Computed values

- rhombohedral Mg4ZnS5 [R3m]: r2SCAN E_f -1.52 eV per atom
- tetragonal Mg2CdZn2Te5 [I-4m2]: HSEsol calculated minimum vertical band gap 2.265 eV, hole effective mass mh* harmonically averaged over directions 0.341 m_0, Voigt–Reuss–Hill shear modulus 17.19 GPa, aggregate Young's modulus Y (VRH) 45.71 GPa, elastic stiffness coefficient c11 72.41 GPa, elastic stiffness coefficient c12 23.36 GPa
- trigonal MoAlSi [P3212]: LDA (remark: doubtful: it includes the strain energy of another functional's geometry) E_f -0.46 eV per atom
- tetragonal FeCoS2 [P-4m2], in the MnCoS2 lattice: SOGGA calculated band gap 0.00 eV
- monoclinic HfZr3B4 [Cm]: PBEsol E_f -0.74 eV per atom
- tetragonal NbVO5 [P4/nmm], at 6 GPa: HSE06 calculated minimum vertical band gap 3.172 eV
- monoclinic Sc6AsPS4 [C2/m]: r2SCAN average distance between As and its 6 nearest neighbours 2.664 Å, average distance between P and its 6 nearest neighbours 2.607 Å
- orthorhombic Ga3AlNAs3 [Pmm2], in the Ga3AlNP3 lattice: GW (G0W0 from HSE06) calculated band gap 1.29 eV
- monoclinic In3AlN2As2 [Cm]: PBEsol theoretical density 5.358 g/cm^3, nearest-neighbor distance averaged over all atoms 2.175 Å, a 14.03 Å, lattice parameter b 3.777 Å, lattice parameter c 7.588 Å, lattice parameter β (conventional cell) 122.1 °
- V2AlC [R3m]: PBEsol calculated band gap 0.00 eV [experiment: V2AlC (MAX phase, P63/mmc): band gap = 0 eV (a metal, no gap)]
- orthorhombic dimanganese nitride [Pnnm]: revTPSS density of states N(E) averaged over approximately EF ± 0.2 eV 0.581 states/eV per atom, spin polarization ratio near the Fermi energy -20.33 %, largest local magnetic moment (spin contribution) 2.270 μB [experiment: Mn2N (orthorhombic, Pbcn): ordered moment = 1.6 μB (for Mn, 120 K)]
- cubic CuNiCo4 [F-43m], in the TiNiCo4 lattice: PBEsol (remark: without LO-TO splitting) highest optical phonon frequency at Γ 437 cm^-1
- Cu6In2N [Fm-3m]: PBEsol (remark: without LO-TO splitting) highest optical phonon frequency at Γ 389 cm^-1
- cubic MgHf3C [Pm-3m], in the MgTi3C lattice: HSE06 calculated band gap 0.00 eV
- B1 cadmium monosulfide, -0.5% strain applied along the [110] axis: GW (G0W0 from r²SCAN) calculated band gap 1.21 eV [experiment: unstrained CdS (P63mc): band gap = 2.58 eV (at 1.3 K)]
- trigonal HfTi2SnC4 [P3m1]: r2SCAN E_f -0.16 eV per atom